{"formula": "ScTaC2", "sg": "R-3m", "case": "(11-20) surface, 9.6 Å film", "xc": "GGA-PBE", "surface energy [J/m²]": 3.08}
{"formula": "ordered Mg0.5Zn0.5O", "sg": "C2/m", "xc": "AM05", "remark": "doubtful: it includes the strain energy of another functional's geometry", "formation energy [eV per atom]": -2.09}
{"formula": "In2Bi", "sg": "P6_3/mmc", "case": "neutral bismuth on the indium site (BiIn) (14-fold site), supercell of 36 atoms", "xc": "DFT-LDA", "mean outward shift of the defect site's first shell of neighbours [Å]": 0.017, "largest shift of a host atom [Å]": 0.212}
{"formula": "galena (PbS)", "xc": "r²SCAN", "longitudinal speed of sound in a polycrystal [km/s]": 3.656, "transverse speed of sound in a polycrystal [km/s]": 2.061, "elastic Debye temperature [K]": 228.3, "measured": "longitudinal speed of sound = 3.65 km/s (from the elastic moduli and density), transverse speed of sound = 1910 m/s, or 1.91 km/s (NaCl type), Debye temperature = 227 K (cubic, single crystal)"}
{"formula": "stishovite (SiO2)", "sg": "P42/mnm", "case": "(100) surface, 6.4 Å film", "xc": "HSE06@PBE", "calculated band gap [eV]": 6.47, "measured": "bulk SiO2 (P42/mnm): optical gap = 8.75 eV (single crystal, 290 K, optical absorption threshold)"}
{"formula": "ordered Si0.5Ge0.5", "sg": "P-3m1", "case": "silicon-site gallium (GaSi) (next to 4 Si), biaxial ε_∥ = -1.2% on (0001), doping level 1/16", "xc": "GGA-PBE", "calculated gap between filled and empty levels [eV]": 0.000}
{"formula": "CdSe", "sg": "P63/mmc", "case": "(11-20) surface, 4.1 Å film", "xc": "GGA-PBE", "surface energy [J/m²]": 0.06}
{"formula": "ScTaN2", "sg": "P6_3/mmc", "case": "neutral missing nitrogen atom (VN), supercell of 32 atoms", "xc": "GGA-PBE", "density of states within about 0.4 eV of the Fermi level [states/eV per atom]": 0.168}
{"formula": "HfSeTe", "sg": "P3m1", "case": "sheet, 1 layer", "xc": "MS2", "density of states within about 0.2 eV of the Fermi level [states/eV per atom]": 0.206}
{"formula": "MgZnGe2O6", "sg": "R3", "case": "neutral Mg vacancy, 40-atom cell", "xc": "GGA-PBE", "calculated widest gap near the Fermi level [eV]": 2.715, "calculated gap between filled and empty levels [eV]": 0.000}
{"formula": "orthorhombic GeS", "sg": "Pnma", "case": "free-standing 2D crystal, number of layers: 3", "xc": "HSE06@PBE", "calculated band gap [eV]": 2.16, "measured": "GeS (Pnma): band gap = 1.6 eV (nanostructure, 60 layers, absorption edge)"}
{"formula": "Pt2CuAl", "sg": "P4/mmm", "case": "aluminum-site germanium (GeAl), site fraction 1/8", "xc": "r²SCAN", "lattice constant a [Å]": 3.960, "lattice constant c [Å]": 3.526, "mean distance from the doped site to its 12 nearest neighbours [Å]": 2.716, "change in volume per atom [%]": 0.399}